Calculated properties

Compound	Space group	System	measured	Method	Remark	Result
tetragonal Hg₃Rh₅Fe₂Mn₂	#123	-	-	DFT-r2SCAN	the magnetic order is undecided	largest site-resolved magnetic moment 3.87 Bohr magnetons; magnetisation μ0M 0.00 T; magnitude of the spin polarisation of the Fermi-level density of states 0.00 %; energy of the lowest non-ferromagnetic order relative to the ferromagnetic state -2 meV per magnetic atom
HeTi8O16	Cm	-	-	DFT-r2SCAN	-	calculated Eg 2.9 eV
orthorhombic Ni₅Sc₆	#71	-	-	DFT-r2SCAN	-	calculated Eg 0.0 eV
monoclinic TaTlF₈	#12	-	-	r2SCAN+rVV10	-	net spin moment 0.0 μB per atom
orthorhombic Bi₅ZnTi₂Cs	#65	-	-	r2SCAN+rVV10	-	volume 30 Å³ per atom
Zn3FeTa2N6	P21	-	-	DFT-r2SCAN	-	heat of formation -0.6 eV atom⁻¹
Pd5Au4Sn	P4/m	(100) surface	-	DFT-r2SCAN	-	γ_surf 1.4 J/m2
monoclinic HgPd₅	#12	-	-	DFT (LDA)	-	heat of formation -0.1 eV atom⁻¹
monoclinic Mg₃Ag₆P₄S₁₆	#7	-	-	r2SCAN+rVV10	-	density ρ 3.67 g cm⁻³; energy above the convex hull of competing phases 31 meV atom⁻¹; cohesive energy Ec 3.57 eV atom⁻¹
orthorhombic MnCu₂GeSe₄	-	-	band gap 1.48 eV	DFT-HSE06	-	calculated Eg 1.4 eV
FeCr7N8	P2/m	-	-	DFT-r2SCAN	-	shear modulus G 185 GPa; modulus of elasticity 449 GPa
ZnGa2GeAs4	I-4	-	-	DFT-r2SCAN	-	heat of formation -0.3 eV atom⁻¹
orthorhombic Y₂BaTe₄	#62	-	-	HSEsol	-	net spin moment 0.0 μB per atom
orthorhombic Hg₇TiMg₈	#25	-	-	DFT-r2SCAN	-	density ρ 8.42 g cm⁻³; energy above the convex hull of competing phases 47 meV atom⁻¹; cohesive energy Ec 1.52 eV atom⁻¹; DOS at the Fermi level 0.36 per eV per atom
rhombohedral Pd₃Cs₆C₄	#148	-	-	DFT-r2SCAN	-	bulk modulus B0 28 GPa
hexagonal MoO₂	#194	-	MoO2 (P21/c): density 6470 kg/m³ (298 K)	HSE06+D3	-	calculated minimum direct energy gap 2.32 eV; bandgap calculated with spin–orbit coupling (SOC) 1.18 eV; density ρ 6.53 g cm⁻³
orthorhombic VOF₃	#44	-	-	DFT-HSE06	-	calculated Eg 4.8 eV
triclinic KCu₃Ni₃ScP₈O₂₈	#1	-	-	r2SCAN+U	-	largest site-resolved magnetic moment 1.74 Bohr magnetons; magnetisation μ0M 0.02 T; energy of the lowest non-ferromagnetic order relative to the ferromagnetic state -7.4 meV per magnetic atom
pyrochlore Ta₂Cd₂O₇	-	-	-	r2SCAN+U	-	net spin moment 0.0 μB per atom
zinc blende BP	-	-	formation enthalpy -27.6 kcal/mol, or -0.598 eV/atom (cubic, 298 K)	r2SCAN+rVV10	-	heat of formation -0.5 eV atom⁻¹
tetragonal Al₁₀Ni₅Fe₄	#87	-	-	r2SCAN, harmonic	-	r2SCAN wavenumber of the lowest Γ-point optical phonon (negative when imaginary) 161 cm^-1; highest Γ-point phonon frequency without LO-TO splitting (r2SCAN) 393 cm^-1; lowest r2SCAN phonon frequency at zone-boundary points q = G/2 (negative if imaginary) 95 cm^-1; most negative vibrational frequency with the r2SCAN meta-GGA (0 if all frequencies are real) 0 cm^-1; r²SCAN maximum phonon frequency ω_max 393 cm^-1; phonon DOS centroid (r2SCAN) 259 cm^-1
tetragonal LaBaH₃O	#129	-	-	r2SCAN+rVV10	-	shear modulus G 31 GPa; modulus of elasticity 79 GPa
cubic PtSrSi	#198	-	-	DFT-r2SCAN	-	surface energy for the energetically favored orientation and termination 0.93 J/m2; work function of the most stable termination of the lowest-energy surface 2.46 eV
orthorhombic AlCuCa	#74	(011) surface plane	-	DFT-r2SCAN	-	γ_surf 0.9 J/m2